First-principles data

According to DFT (LDA), Ba2AuO2Br (space group R-3m) (remark: doubtful: it includes the strain energy of another functional's geometry) has a ΔEf of -2.17 eV per atom. According to DD-PBE0+SOC, BaS3 (space group #41) (ε_[010] = +2.4%, uniaxial) has a calculated Eg of 2.66 eV. Experimentally, BaS3 (P-421m) has a band gap of 2.51 eV (nanostructure, diffuse reflectance).